DFT results

crystal & symmetry & case & method & remark & calculated band gap [eV] & expt. \\
\hline
ScIrAl2 & - & (001) film, about 14 Å thick (on the ordered crystal's own axes) & DFT-HSE06 & - & 0.00 & - \\
VGaO$_3$ (0 1 0) surface & Cmcm & 12.1 Å thin film & DFT-r2SCAN & not the ground state; doubtful: the cells may be in different spin or electronic states, so their differences needn't come from the stated change & 0.59 & - \\
MnAlSi (1 1 0) surface & I4mm & 6.4 Å thin film & optPBE-vdW & - & 0.00 & - \\
PtPd$_8$Zn$_2$ (1 0 0) surface & C2/m & 20.1 Å thin film & DFT (LDA) & - & 0.00 & - \\
Zn$_2$ZrF$_8$ (0 0 1) surface & C2/m & 4.3 Å thin film & DFT-r2SCAN & - & 5.52 & - \\
BaMoF$_6$ (11$\bar{2}$0) surface & R$\bar{3}$ & 15.9 Å thin film & DFT-HSE06 & doubtful: the result may owe much to the strain of another method's geometry & 0.48 & - \\
Ga4Se3Te3 & Cm & (010) surface, 6.1 Å film & DFT-HSE06 & - & 2.23 & - \\
Sc4IrCu2Zn & R-3m & (10-10) surface, 5.3 Å film & r2SCAN+D3(BJ)-ATM & - & 0.00 & - \\
Sc4RuCu2Ga & R-3m & - & DFT-HSE06 & - & 0.00 & - \\
KBiSSe (11$\bar{2}$0) surface & R3m & 6.2 Å thin film & HSE12s & - & 1.74 & - \\
NbV5 & P2/m & - & MVS & - & 0.00 & - \\
Ni$_2$CuIn$_2$ & P$\bar{3}$m1 & - & DFT (LDA) & - & 0.00 & - \\
WMo$_2$S$_6$ & Cm & freestanding sheet, thickness of 4 layers & HSE06+D3(BJ) & - & 1.39 & - \\
BaRuIrGe$_2$ (1 0 0) surface & I$\bar{4}$m2 & 8.5 Å thin film & PBEsol+DMFT & - & 0.00 & - \\
Na$_6$TeSeH$_2$ & Fm$\bar{3}$m & - & DFT-HSE06 & - & 3.59 & - \\
Ta$_4$Co$_5$ & - & (100)-oriented slab, slab thickness ca. 12 Å, Miller indices {110} in the underlying cubic lattice, Ni substitution at the outermost Co positions & rev-vdW-DF2 & - & 0.00 & - \\
PrNiGe$_2$ (0 0 1) surface & Cmcm & 4.2 Å thin film & DFT-PBEsol & - & 0.00 & - \\
HfZrTaS$_6$ & P312 & freestanding sheet, number of layers: 1 & r2SCAN+SOC & - & 0.00 & - \\
Ca$_2$IrPdZn (1 0 0) surface & Imm2 & 8.3 Å thin film & DFT-HSE06 & - & 0.00 & - \\
Ca2VO4 & Pbam & (010) surface, 13.7 Å film & DFT-HSE06 & - & 3.21 & - \\
V$_3$W$_3$Cr$_2$ (0 1 0) surface & Immm & 6.4 Å thin film & DFT-r2SCAN & - & 0.00 & - \\
orthorhombic ZnRh$_{2}$B & Cmcm & (110) facet, t$_{film}$ = 8.4 Å & HISS & - & 0.00 & - \\
NbPtGe & Pnma & - & r2SCAN+SOC & - & 0.00 & band gap = 0 eV (metallic, no gap) \\
Sc$_2$Pd$_3$Sn$_2$ & R3m & - & DFT-HSE06 & - & 0.00 & - \\